Computed values

Co2Pt2NiAl [No. 99]; OFR2; energy of formation -0.24 eV per atom
PdAuNi2Sn8 [No. 139]; TM; energy of formation -0.28 eV per atom
TiW2Ga [No. 123]; HSE06 (remark: doubtful: it includes the strain energy of another functional's geometry); energy of formation -0.03 eV per atom
15R-SiC, +1.6% biaxial strain in (11-20), no Poisson relaxation; DD-PBE0; computed band gap 2.78 eV [experiment: unstrained SiC (15R, R3m): band gap 3.0 eV (indirect)]
Sr2CoAuO [No. 123]; PBEsol (remark: without LO-TO splitting); top optical phonon 687 cm⁻¹
Nb2Cu [No. 140]; PET-OMat-S (machine-learned potential) (remark: without LO-TO splitting); top optical phonon 293 cm⁻¹
WNi3 [No. 221]; HISS; computed band gap 0.00 eV
cubic BaZrO3 [No. 221], uniaxially strained by -1% along [001]; GW (G0W0@HSE06); computed smallest direct gap 5.419 eV [experiment: unstrained BaZrO3 (cubic perovskite, Pm-3m): smallest direct gap 4.89 eV (UV-visible transmittance)]